Calculations on Ni in Fm-3m with rSCAN yield a density of states within about 0.2 eV of the Fermi level of 1.445 states/eV per atom, a mean Fermi velocity of 3.188 10⁵ m/s, a spin polarisation near the Fermi level of -80.25 % and a largest spin moment on one atom of 0.773 μB. In the lab, it shows an ordered moment of 0.62 μB (for Ni, neutron scattering). With PBE+U, we obtain for Cs2Co2As2O7 in Cm a largest spin moment on one atom of 2.930 μB. Calculations on a sheet of MoTaS2Te2 with PBEsol+SOC yield a work function of 4.53 eV. With PBE, we obtain for a two-dimensional (2D) nanosheet of HfS2 an electron affinity of 5.08 eV. With PBE, we obtain for Cu2ZrP2 in P-3m1 (-1.2% uniaxial strain along [0001]) a calculated band gap of 0.00 eV. With PBEsol, we obtain for Pt2Si3 in P6_3/mmc, No. 194 a density of states within about 0.2 eV of the Fermi level of 0.289 states/eV per atom. With PBE, we obtain for R-phase BiFeO3 (at 20 GPa) a volume of 11.1 Å³ per atom. In experiments on BiFeO3 (R3c) at ambient pressure, the volume is 12.36 Å³/atom (296 K, diffraction). With LDA, we obtain for TiNiIn in Amm2, No. 38 a formation energy of -0.16 eV per atom. Calculations on NaCl-type LuBi ([111] axis strained by +1.6%, remaining dimensions unchanged) with PBEsol+D3(BJ) yield a density of states within about 0.2 eV of the Fermi level of 0.153 states/eV per atom, a mean Fermi velocity of 7.898 10⁵ m/s, an energy relative to the unstrained cell of 2.056 meV/atom and a uniaxial stress, positive in tension of 1.558 GPa. Calculations on YTiSi in P4/nmm, No. 129 with PBE yield a magnetic moment of 0.04 μB per atom. Calculations on B2 RbBr with PBEsol yield a calculated smallest direct gap of 3.825 eV. Measurements on RbBr (Fm-3m) find a band gap of 7.7 eV (single crystal). With CHGNet 0.3.0+D3(BJ) (machine-learned potential), we obtain for YNiBi in F-43m, No. 216 (with the lattice vectors of YPtBi) a lowest optical phonon at the zone centre (negative if imaginary) of 70.95 cm⁻¹. Calculations on Ni2SO in P4/mmm, No. 123 with PBEsol (remark: doubtful) yield a volume of 10.7 Å³ per atom. With PBEsol, we obtain for Pb2ZrTiO6 in Pmm2 (+1.5% biaxial strain in the (001) plane) (remark: doubtful: the cells may differ in a second way, such as a distortion that only some of them made, so their differences needn't come from the stated change) an electron effective mass of 0.90 electron masses. With rev-vdW-DF2, we obtain for Pt3S2Se4 in P3m1, No. 156 (remark: doubtful) a density of states within about 0.2 eV of the Fermi level of 0.178 states/eV per atom. Calculations on LiSbTe2 in R-3m (-2% biaxial strain in the (0001) plane) with PBE yield a strain normal to the (0001) plane of 1.608 %. With vdW-DF-C09, we obtain for Mn3Ni3Sn2 in Amm2 a density of states within about 0.2 eV of the Fermi level of 0.900 states/eV per atom, a spin polarisation near the Fermi level of -6.94 % and a largest spin moment on one atom of 2.188 μB. Calculations on KScHf2O6 in Amm2, No. 38 with PBE (remark: doubtful) yield an electron effective mass of 2.29 electron masses. Calculations on simple cubic Bi with PBE (remark: doubtful) yield a mean Fermi velocity of 16.47 10⁵ m/s. With LDA, we obtain for Mn4Ni3Pd in Im-3m, No. 229 a density of 8.931 g/cm³, a mean distance to the nearest neighbour of 2.475 Å, a lattice constant a of 5.716 Å and a mean distance from the Ni site to its 8 nearest neighbours of 2.475 Å. Calculations on Hg2Cd2O3S in P4/mmm with PBE+D3(BJ) yield a density of states within about 0.2 eV of the Fermi level of 0.136 states/eV per atom. Calculations on zinc-blende AlP in F-43m (on the lattice of GaP) with PBEsol yield a mean electronic relative permittivity of 8.298, a long-wavelength refractive index (mean over directions) of 2.881 and a birefringence (extraordinary less ordinary index) of 0.000. Measurements on unstrained AlP (F-43m) find a refractive index of 2.97 (at the band-gap photon energy). Measurements on unstrained AlP (sphalerite, F-43m) find an electronic permittivity of 7.5 (derived from refractive index measurements). Calculations on Ruddlesden–Popper Sr2FeO3F (magnetic ordering: ferromagnetic) with PBEsol yield a formation energy of -2.60 eV per atom. With PBE+D3(BJ), we obtain for CdSn5O6 in P4mm, No. 99 a density of 6.299 g/cm³, a mean distance to the nearest neighbour of 2.232 Å, a lattice constant a of 3.889 Å, a lattice constant c of 13.98 Å and a mean distance from the Cd site to its 4 nearest neighbours of 2.203 Å. With PET-OMAD-S (machine-learned potential), we obtain for rocksalt InAs in Fm-3m, No. 225 a shear modulus (Hill average) of 26.24 GPa, a Young's modulus (Hill average) of 69.82 GPa, an elastic constant C11 of 151.3 GPa, an elastic constant C12 of 27.41 GPa, an elastic constant C44 of 13.48 GPa and a Poisson's ratio (Hill average) of 0.331. When InAs (F-43m) is measured, the shear modulus is 28 GPa, the Young's modulus is 76 GPa (polycrystal) and the Poisson's ratio is 0.282 (isotropic average of measured elastic constants). With HSE03, we obtain for CrAsO4 in I-4, No. 82 a largest spin moment on one atom of 2.401 μB. With PBEsol, we obtain for VNbO4 in Pc, No. 7 ((001) plane strained biaxially by +1.6%) a magnetic moment of 0.33 μB per atom. Calculations on NiMn in P4/mmm with PBEsol yield a formation energy of -0.09 eV per atom. Calculations on Pb2SiN2Cl2 in C2/m, No. 12 (at 4 GPa) with rVV10 yield a longest distance from N to its first shell of neighbours of 1.665 Å and a change in volume of -12.54 %. With PBE, we obtain for InAl2N3 in P3m1, No. 156 a volume of 12.4 Å³ per atom. With PET-OMAD-S (machine-learned potential), we obtain for delta′-NbN in P63/mmc an energy relative to the wurtzite structure of -457.9 meV/atom. With PET-OMat-S+D3(BJ) (machine-learned potential), we obtain for ordered AlSe0.5S0.5 in P-6m2, No. 187 a bulk modulus of 32 GPa.